DFT results

Q: What does r²SCAN give for orthorhombic zinc diphosphide [Pna2_1] (remark: doubtful)?
A: The hole effective mass mh* harmonically averaged over directions is 0.411 mₑ.
Measurements on ZnP2 (P21/c) find a hole mass of 4.27 m_e (along a, exciton reflectivity and transmission spectra).